Computed values

| compound | symmetry | system | functional | cell volume per atom [A^3/atom] | experiment |
|---|---|---|---|---|---|
| MgAg$_{3}$Sn | Cmcm, orthorhombic | - | r2SCAN+rVV10 | 18.6 | - |
| Mg$_{6}$Se$_{5}$S | P31m, trigonal | - | DFT-r2SCAN | 25.7 | - |
| Sc$_{6}$GeSe$_{5}$ | C2/m, monoclinic | - | DFT-PBEsol | 19.8 | - |
| fergusonite lanthanum orthoniobate | C2/c, monoclinic | - | HSEsol | 13.4 | volume = 13.95 Å³/atom (diffraction) |
| Sr(VO)2(PO4)2 | Fdd2 | - | r2SCAN+U | 11.5 | volume = 11.50 Å³/atom (293 K, diffraction) |
| Sb$_{2}$Se$_{2}$S | R-3m, rhombohedral | - | DFT-r2SCAN | 27.2 | - |
| AuNb$_{2}$Se$_{6}$ | C2/m, monoclinic | - | r2SCAN+rVV10 | 22.6 | - |
| Sr$_{2}$PO$_{3}$N | Pnma, orthorhombic | - | r2SCAN+rVV10 | 13.8 | - |
| CrFeP | Pnma, orthorhombic | - | DFT-r2SCAN | 11.4 | volume = 11.55 Å³/atom (diffraction) |
| Mg$_{3}$CdSe$_{4}$ | Pmn2$_{1}$, orthorhombic | - | r2SCAN+rVV10 | 26.6 | - |
| PbHgSe | Cmme, orthorhombic | - | DFT (LDA) | 26.1 | - |
| Mg$_{2}$Ga$_{2}$S$_{5}$ | P-3m1, trigonal | - | r2SCAN+rVV10 | 19.9 | - |
| ZrTi$_{4}$C$_{5}$ | R-3m, rhombohedral | no spin | DFT-r2SCAN | 10.7 | - |
| MnAlSnO$_{5}$ | Pnnm, orthorhombic | - | r2SCAN+U | 13.6 | - |
| Pr$_{2}$Ga$_{2}$Ge | Immm, orthorhombic | - | DFT-r2SCAN | 23.9 | - |
| Li$_{2}$Pt$_{3}$Ge | R-3m, rhombohedral | - | DFT-r2SCAN | 16.2 | - |